First-principles data

trigonal As2Ga3P (P3m1, trigonal), +1% biaxial strain in the (0001) plane
functional: GW (G₀W₀@PBEsol)
computed lowest direct band-gap energy E_dir: 1.039 eV

tetragonal lithium indate (LiInO2) (I41/amd, tetragonal), +2.4% biaxial strain in the (100) plane
functional: HSE06@PBE
computed lowest direct band-gap energy E_dir: 3.901 eV

tetragonal hafnium dioxide (HfO2) (I41/amd, tetragonal), on the lattice of TiO2
functional: DFT (PBEsol)
computed lowest direct band-gap energy E_dir: 4.551 eV
measured: unstrained HfO2 (monoclinic, P21/c): smallest direct gap 5.61 eV (powder, 300 K, diffuse reflectance)

type-VIII clathrate elemental silicon
functional: HSE06@PBE
computed lowest direct band-gap energy E_dir: 2.004 eV
measured: Si (phase not stated): smallest direct gap 3.4 eV (4.2 K, at Γ point)

calcite (calcium carbonate), +0.8% biaxial strain in the (0001) plane
functional: HSE06@PBE
computed lowest direct band-gap energy E_dir: 7.414 eV

Ba2SrTi3O9 (Cmmm), -1.2% uniaxial strain along [100]
functional: LAK
computed lowest direct band-gap energy E_dir: 2.493 eV

monoclinic Al4CdO7 (C2/c, monoclinic), +1.2% uniaxial strain along [100]
functional: PBE0@PBE
computed lowest direct band-gap energy E_dir: 5.611 eV

orthorhombic GeLi8O8Si (Amm2, orthorhombic), +0.8% uniaxial strain along [010]
functional: HSE06@PBE
computed lowest direct band-gap energy E_dir: 6.441 eV

tetragonal ordered Sc0.6In0.4N (I4/mmm, tetragonal), +3% biaxial strain in the (001) plane, other dimensions held
functional: DFT (PBEsol)
computed lowest direct band-gap energy E_dir: 0.579 eV

zinc-blende ZnS (F-43m, cubic), +2.4% uniaxial strain along [111], other dimensions held
functional: DFT (PBE)
computed lowest direct band-gap energy E_dir: 2.066 eV
measured: unstrained ZnS (F-43m): band gap 3.7 eV (295 K, optical transmission)

orthorhombic GeO6Si2 (C222, orthorhombic), +1% uniaxial strain along [100]
functional: DFT (PBE)
computed lowest direct band-gap energy E_dir: 4.372 eV

rhombohedral GaIn2O6Sc (R3, rhombohedral), -3.6% biaxial strain in the (0001) plane
functional: HSE06 hybrid DFT
computed lowest direct band-gap energy E_dir: 4.069 eV

orthorhombic aurous sulfide (Au2S) (Cmcm, orthorhombic)
functional: HSE06+D4
computed lowest direct band-gap energy E_dir: 1.532 eV

tetragonal Hf2KO6Y (P4/mmm, tetragonal)
functional: HSE06@PBE
computed lowest direct band-gap energy E_dir: 5.240 eV

rhombohedral BiCuF4 (R-3m, rhombohedral)
functional: TPSS
computed lowest direct band-gap energy E_dir: 0.819 eV

tetragonal CdFPSr (P4/nmm, tetragonal)
functional: B3LYP
computed lowest direct band-gap energy E_dir: 2.514 eV